Calculated properties

Formula	Symmetry	System	Theory	Remark	Result	observed
Hf2Zr2Se5S3	-	sheet	hybrid DFT (HSE06)	-	ionization potential 6.32 eV	-
Li4NF	I41/a	(001) surface, 9.8 Å film	DFT (PBE)	-	ionization potential 2.44 eV	-
ordered Cd₀.₅Zn₀.₅O	R3m	(11-20) facet, 5.0 Å film	DFT (LDA)	-	avg. NN distance rNN 1.920 Å; slab thickness between the outermost nuclei 3.561 Å; minimum nearest-neighbour distance 1.828 Å	-
h-WO₃	P6/mmm	(11-20) facet, 5.0 Å film	DFT (PBEsol)	doubtful: it includes the strain energy of another functional's geometry	E_surf 2.03 J/m2	-
GaTe	-	neutral Ga-on-Te antisite (Ga_Te) in a sheet, 36-atom cell	HSEsol	doubtful	M_tot per cell 1 Bohr magnetons	-
alpha-SnO	P4/nmm	nanosheet, 1 layer	DFT (LDA)	-	ionization potential 5.45 eV	SnO (P4/nmm): ionisation energy = 4.65 eV (film, p-type, measured in air, photoelectron spectroscopy in air)
ZrTiN	Cmmm	-	DFT (PBE)	-	heat of formation -1.27 eV atom⁻¹	-
GeCrTe3	-	sheet	DFT (PBEsol)	-	electron affinity 4.68 eV	-
Ta₂O₅	Cmmm	neutral O vacancy (V_O) (site 1 of 3), 28-atom cell, Ta-rich	DFT (LDA)	doubtful: it includes the strain energy of another functional's geometry	defect formation energy 2.00 eV	-
TaNbC	P3m1	-	DFT (PBE)	-	electronic density of states near the Fermi level (within about 0.2 eV) 0.290 states/eV per atom; average vF 3.515 10⁵ m/s; Hill-averaged shear modulus GH 124.7 GPa; E_Hill 318.8 GPa; C11 440.0 GPa; C12 150.2 GPa	-
TaTi₃Si₃Ge	Pmm2	neutral Ta-on-Ge antisite (Ta_Ge), 32-atom cell	DFT (PBEsol)	-	electronic density of states near the Fermi level (within about 0.4 eV) 0.668 states/eV per atom	-
Li₂ZnSi₃	P3m1	(11-20) facet, 6.1 Å film	DFT (PBE)	-	work function 4.38 eV	-
α-CsCl	Pm-3m	-	PET-OMAD-S (machine-learned potential)	-	volume per atom 33.5 Å³/atom	volume = 34.84 Å³/atom (diffraction)
Ga2InAsSb2	P3m1	(11-20) surface, 4.3 Å film	DFT (PBEsol)	-	avg. NN distance rNN 2.547 Å; slab thickness between the outermost nuclei 3.183 Å; minimum nearest-neighbour distance 2.403 Å	-
wurtzite MgTe	-	(10-10) facet, 7.9 Å film	HSE06@PBE	-	calculated energy gap 3.29 eV	bulk MgTe (β, wurtzite, P63mc): band gap = 3.49 eV (direct)
Al₄AsPSb₂	Cm	-	MACE-MPA-0 (machine-learned potential)	-	volume per atom 25.5 Å³/atom	-